Ag2MgGeTe4 (I-42m) was studied in r²SCAN, where its calculated band gap equals 0.34 eV.
Ag1 Al1 Te4 Zn2 (No. 121) was studied in an optimally tuned hybrid with spin-orbit coupling, where its calculated band gap equals 2.17 eV.
Cl4 Rb2 Sr1 (No. 55) was studied in HSE, where its calculated band gap equals 6.31 eV.
Within evGW0, Ge1 Hf3 O8 (No. 121) is found to have a calculated band gap of 7.17 eV.
Within r²SCAN, As4 Be1 Cd1 Si2 (No. 82) is found to have a calculated band gap of 1.43 eV.
Within HSE, Ba1 Cd1 S2 (No. 26) is found to have a calculated band gap of 2.36 eV.
Within HSE, Li1 O2 Y1 (No. 129) is found to have a calculated band gap of 2.90 eV.
In1 S2 Sb1 (No. 166) was studied in HSE, where its calculated band gap equals 0.00 eV.
As1 Fe1 Ta1 (No. 62) was studied in r²SCAN, where its calculated band gap equals 0.00 eV.
Experimentally, MgO (Fm-3m) has a band gap of 7.5 eV (rocksalt, direct). rocksalt MgO was studied in r2SCAN+rVV10, where its calculated band gap equals 5.70 eV.
Within r²SCAN, Al2 C1 V3 (No. 213) is found to have a calculated band gap of 0.00 eV.
Y2IrO6 (P21/c) was studied in r²SCAN, where its calculated band gap equals 0.67 eV.
In experiments on Sr2CdTeO6 (P21/c), the band gap is 3.8 eV (powder, diffuse reflectance). Within HSEsol, double perovskite Sr2CdTeO6 is found to have a calculated band gap of 3.74 eV.
C1 Li1 Mg1 Na2 O7 P1 (No. 11) was studied in r2SCAN+U, where its calculated band gap equals 5.48 eV.
Experiment gives Bi2 O3 (phase not stated) a band gap of 2.8 eV (n-type electrode). Within HSE, Bi2 O3 (No. 164) is found to have a calculated band gap of 1.98 eV.
NbSbO5 (C2/c) was studied in HSE, where its calculated band gap equals 3.83 eV.
Within r2SCAN+U, LiMn2(PO4)2·2H2O (P1) is found to have a calculated band gap of 0.96 eV.
Bi1 Sb1 Te3 (No. 160) was studied in r2SCAN+rVV10, where its calculated band gap equals 0.49 eV.
Within HSE, CuFeO3 (R-3) is found to have a calculated band gap of 1.81 eV.
Experiment gives Cu5 O10 V2 (P21/c) a band gap of 2.03 eV (film, spectroscopic ellipsometry). Within r2SCAN+U, Cu5 O10 V2 (No. 2) is found to have a calculated band gap of 1.44 eV.
Within HSE, delafossite CuAlO2 (R-3m) is found to have a calculated band gap of 3.49 eV.
Ca4Mg3H14 (P-62m) was studied in HSE, where its calculated band gap equals 4.21 eV.
Within HSE, Al1 I1 O6 Sr1 (No. 149) is found to have a calculated band gap of 4.85 eV.
Within HSE, Cu1 In1 S1 Te1 (No. 24) is found to have a calculated band gap of 0.81 eV.